Computed values

| compound | space group | system | measured | method | remark | result |
|---|---|---|---|---|---|---|
| YbIn3 | Pm-3m | - | volume = 24.51 Å³/atom (diffraction) | DFT (LDA) | - | mean atomic volume 22.6 Å^3/atom |
| potassium chloride | - | - | formation enthalpy = -2.2633 eV/atom (298.15 K) | HSEsol | - | E_f -2.10 eV atom⁻¹ |
| RhSb3 | Im-3 | - | bulk modulus = 95 GPa (skutterudite, powder, 298 K, Birch fit below 10 GPa, B0' fixed at 6, high-pressure XRD) | DFT-PBEsol | - | bulk modulus B 101 GPa |
| monazite-type strontium selenate | - | on the r2SCAN structure | - | HLE17 | - | calculated smallest direct band-gap energy E_g,dir 4.56 eV |
| europium difluoride | Fm-3m, No. 225 | - | C44 = 31.7 GPa (fluorite, single crystal, 77 K, ultrasonic) | RPBE | - | elastic tensor component C33 99.5 GPa; elastic tensor component C44 22.1 GPa; elastic tensor component C66 22.1 GPa |
| niobium tin carbide MAX phase | P63/mmc, No. 194 | - | a = 3.24, c = 13.8 Å (MAX phase) | vdW-DF2 | - | unit-cell parameter a 3.368 Å; c-axis lattice parameter 14.021 Å |
| rhodium germanide | Pnma, No. 62 | - | formation enthalpy = -110 kJ/mol (by direct synthesis calorimetry) | LAK | - | E_f -0.52 eV atom⁻¹ |
| bowieite (rhodium sesquisulfide) | - | - | a = 8.462, b = 5.985, c = 6.138 Å (diffraction, on the paper's own axes) | RPBE | - | unit-cell parameter a 8.602 Å; unit cell dimension b 6.075 Å; c-axis lattice parameter 6.226 Å |
| ZnAs | Pbca | - | - | r2SCAN+rVV10 | - | binding energy per atom relative to free atoms 2.56 eV atom⁻¹ |
| YAu2 | I4/mmm, No. 139 | - | - | B3LYP | - | mean atomic volume 22.0 Å^3/atom |
| Cs2Hg3I8 | Cm, No. 8 | - | - | RPBE | it relaxed far from the starting structure | unit-cell parameter a 8.076 Å; unit cell dimension b 23.973 Å; c-axis lattice parameter 9.045 Å; ∠(a, c) 110.69 degrees |
| wurtzite cadmium selenide | P63mc, No. 186 | - | shear modulus = 15.3 GPa, Young's modulus = 50 GPa, Poisson's ratio = 0.37, C11 = 74 GPa (single crystal, 298 K), C12 = 46.1 GPa, C13 = 39.3 GPa (at room temperature, on a single crystal) | DFT (LDA) | - | effective isotropic shear modulus μ 15.9 GPa; isotropic Young's modulus 43.7 GPa; isotropic Poisson's ratio 0.374; elastic tensor component C11 79.9 GPa; elastic tensor component C12 49.6 GPa; elastic tensor component C13 42.2 GPa |
| chalcopyrite silver gallium diselenide | - | - | bulk modulus = 59.8 GPa (chalcopyrite) | vdW-DF3-opt2 | - | bulk modulus B 55 GPa |
| ZrSiS | P4/nmm | - | - | OFR2 | - | E_f -1.32 eV atom⁻¹ |
| α-tin(II) selenide | - | - | SnSe (Fm-3m): volume = 27.27 Å³/atom (diffraction) | rVV10 | - | mean atomic volume 28.9 Å^3/atom |
| alpha-aluminium oxide | - | on the r2SCAN structure | band gap = 8.8 eV (α (sapphire)) | evGW0 | - | calculated bandgap energy 9.97 eV |
| CuNb3O8 | P21/c, No. 14 | - | volume = 11.67 Å³/atom (diffraction) | revPBE | - | mean atomic volume 12.3 Å^3/atom |
| BaSnS2 | P21/c, No. 14 | on the r2SCAN+rVV10 structure | band gap = 2.4 eV (monoclinic) | B3LYP | - | calculated smallest direct band-gap energy E_g,dir 3.03 eV |
| BaV2O5(SeO3) | Pnma, No. 62 | on the r2SCAN structure | band gap = 2.13 eV (powder, UV-vis diffuse reflectance) | DD-RSH-CAM with spin-orbit coupling | - | calculated smallest direct band-gap energy E_g,dir 4.73 eV |
| SrGa2S4 | Fddd | - | band gap = 4.4 eV (orthorhombic) | revPBE | - | calculated bandgap energy 2.97 eV |
| hexagonal perovskite Ba5Nb4O15 | - | on the r2SCAN structure | band gap = 3.8 eV | G0W0 from HSE06 | - | calculated bandgap energy 4.83 eV |
| hafnium indium carbide MAX phase | - | - | Debye temperature = 330 K (211 MAX phase, calorimetric) | r2SCAN+D4 | - | longitudinal sound speed c_l 4.92 km s⁻¹; v_T 2.99 km s⁻¹; T_D 378 K |
| Heusler Co2MnSi | Fm-3m | - | saturation moment per atom = 1.25 μB (L2_1 Heusler) | DFT-PBE | - | magnetic moment per atom 1.25 μB/atom |
| matlockite-type strontium fluoride chloride | P4/nmm, No. 129 | - | - | DFT-PBEsol | - | E_f -3.31 eV atom⁻¹ |
| scheelite LuLF | - | - | band gap = 10.4 eV (scheelite, single crystal) | PBE0 | - | calculated smallest direct band-gap energy E_g,dir 10.79 eV |
| CuSiO3·H2O dioptase | - | - | band gap = 3.8 eV (rhombohedral dioptase, hexahydrate, powder, 300 K, UV-VIS reflectance) | DFT-PBEsol | - | calculated smallest direct band-gap energy E_g,dir 0.85 eV |
| spinel tin(IV) nitride | Fd-3m, No. 227 | on the r2SCAN structure | band gap = 1.6 eV (γ, spinel, direct, approximate) | CAM-B3LYP | - | calculated smallest direct band-gap energy E_g,dir 4.47 eV |
| cubic titanium dihydride | - | - | formation enthalpy = -144.4 kJ/mol (powder, experimental value quoted from a compilation) | revPBE | - | E_f -0.40 eV atom⁻¹ |
| manganese(II) tungstate | P2/c, No. 13 | - | a = 4.83, b = 5.76, c = 4.994 Å (X-ray diffraction, on the paper's own axes) | r2SCAN0 | - | unit-cell parameter a 4.808 Å; unit cell dimension b 5.743 Å; c-axis lattice parameter 4.962 Å; ∠(a, c) 91.06 degrees |
| santarosaite (copper metaborate) | - | - | a = 11.528, c = 5.607 Å (tetragonal) | r2SCAN0 | - | unit-cell parameter a 11.425 Å; c-axis lattice parameter 5.596 Å |
| cubic perovskite potassium nickel trifluoride | - | - | ordered moment = 2.2 μB (cubic, for Ni, 4.2 K) | PBE+U | - | Ni spin moment 1.75 μ_B |
| gold trichloride | P21/c, No. 14 | - | - | revPBE+D3 | - | calculated smallest direct band-gap energy E_g,dir 1.24 eV |